We ran r2SCAN meta-GGA on Hf₂MoRu [P4/mmm] and found that its cell length a is 3.252 Å, its c lattice constant is 6.616 Å, its ρ is 13.15 g cm⁻³ and its avg. NN distance rNN is 2.821 Å.
When NaInS2 (R-3m) is measured, the band gap is 2.3 eV. When NaInS2 [R3m] is calculated with HSE06 hybrid DFT, the computed band gap is 2.81 eV.
We ran DFT-LDA on PNO2F6 [C2/m] (remark: doubtful) and found that its effective mass of electrons is 8.59 m₀.
We ran PET-OMAD-S (machine-learned potential) on GaAlNP [P3m1] and found that its cell volume per atom is 15.1 Å³ per atom.
We ran r²SCAN+SOC on Au3VS3Se [R3m] and found that its computed band gap is 0.64 eV.
We ran r2SCAN meta-GGA on MoCr₇ [I4/mmm] (+2% biaxial strain in the (001) plane) and found that its cell volume per atom is 12.3 Å³ per atom.
When H3S2 [P1] is calculated with PBEsol+D3(BJ), the cell volume per atom is 12.5 Å³ per atom.
We ran r2SCAN meta-GGA on Cd₂ZnSeTe₂ [Cm] (remark: without LO-TO splitting) and found that its maximum zone-center phonon frequency (no LO-TO splitting) is 202 1/cm.
We ran LDA+SOC on TaFeNiAl [F4̄3m] and found that its magnetic moment per atom is 0.00 μB/atom.
We ran DFT (PBEsol) on Ta₄N₃ [I4/mmm] (+2.4% uniaxial strain along [001]) (remark: without LO-TO splitting) and found that its maximum zone-center phonon frequency (no LO-TO splitting) is 572 1/cm.
When GdGaO₃ (gadolinium orthogallate) [R3c] is calculated with DFT (PBEsol), the K0 is 145 GPa.
When HfSiO4 (I41/amd) is measured, the volume is 10.73 Å³/atom (diffraction). We ran r²SCAN0 on HfSiO4 [I41/amd] and found that its cell volume per atom is 10.6 Å³ per atom.
We ran HSE06 hybrid DFT on SrCdWMoO₈ [I4̄] and found that its lowest ω_opt(Γ) (< 0 if imaginary) is 72.32 1/cm.
When Cd₂Hg₃STe₄ [Cm] (-2.4% uniaxial strain along [010], other dimensions held) is calculated with PBEsol0+SOC, the computed min. direct gap is 0.725 eV, the E(ε) − E(0) is 4.450 meV per atom and the longitudinal stress in uniaxial tension (+) or compression (−) is -1.912 GPa.
We ran r2SCAN meta-GGA on VMnIrNi [Pmmm] (remark: doubtful) and found that its E_form is -0.40 eV atom⁻¹.
When SnSi₂Ge₃ [Cm] (-2% biaxial strain in the (001) plane) is calculated with r2SCAN meta-GGA, the cell length a is 13.17 Å, the lattice constant b is 3.971 Å, the c lattice constant is 5.796 Å, the ρ is 4.743 g cm⁻³, the avg. NN distance rNN is 2.405 Å and the d_min(Sn–first shell) is 2.578 Å.
When NiCuIn [F-43m] is calculated with HSE06 hybrid DFT (remark: without LO-TO splitting), the maximum zone-center phonon frequency (no LO-TO splitting) is 212 1/cm.
When In2Ga2AsSb3 [Pm] is calculated with HSE06 hybrid DFT, the E_form is -0.23 eV atom⁻¹.
In experiments on TeO3 (VF3-type rhombohedral (phase I, beta-TeO3), R-3c), the band gap is 3.25 eV (powder). When TeO₃ (tellurium trioxide) [Pnna] is calculated with TPSSh, the computed band gap is 2.70 eV.
We ran HISS on Ti₄CuAg [P4/mmm] and found that its N(E) within ~0.2 eV of EF is 0.327 states/eV per atom.
We ran PBEsol+DMFT on half-Heusler TiIrAs and found that its computed band gap is 0.79 eV.
When Ir2Ag5 [C2/m] is calculated with vdW-DF3-opt2, the N(E) within ~0.2 eV of EF is 0.851 states/eV per atom.
When Sr₂PdGe [Amm2] (on the lattice of Ba2PdGe) is calculated with DFT (PBEsol), the e-ph coupling constant is 0.671 and the electronic mean free path ℓ at 300 K is 3.247 nm.
When Sr₂Li₂CoO₂S₂ [I4/mmm] (-0.75% uniaxial strain along [001]) is calculated with DFT (PBEsol), the magnetic moment per atom is 0.21 μB/atom.
When Si6CSn2Ge3 [C2] (+1.6% biaxial strain in the (001) plane, other dimensions held) is calculated with SevenNet-0 (machine-learned potential) (remark: without LO-TO splitting), the maximum zone-center phonon frequency (no LO-TO splitting) is 550 1/cm.
When CuHg₂AlS₄ [I4̄2m] is calculated with MACE-MPA-0 (machine-learned potential), the E_form is -0.46 eV atom⁻¹.
When LaTiBiO₆ [P312] is calculated with r2SCAN meta-GGA, the cell volume per atom is 14.3 Å³ per atom.
When YTiNbIr₂ [I4̄m2] is calculated with r²SCAN+D3(BJ)-ATM, the N(E) within ~0.2 eV of EF is 0.644 states/eV per atom.
When SbF3 (Ama2) at ambient pressure is measured, the optical gap is 4.3 eV (UV-vis-NIR absorption edge). We ran r²SCAN+rVV10 on SbF₃ (antimony trifluoride) [Ama2] (at 2 GPa) and found that its computed band gap is 4.89 eV.
When CdZn₃Te₄ [P4̄m2] (+1.6% biaxial strain in the (001) plane, other dimensions held) is calculated with HSE06 hybrid DFT, the computed band gap is 1.85 eV.
We ran vdW-DF2 on InSc₃SeTe₅ [R3m] and found that its cell volume per atom is 33.1 Å³ per atom.
We ran PET-MAD-S 1.6 (machine-learned potential) on W₂Nb₂Si₇Ge [I4mm] (remark: without LO-TO splitting) and found that its maximum zone-center phonon frequency (no LO-TO splitting) is 406 1/cm.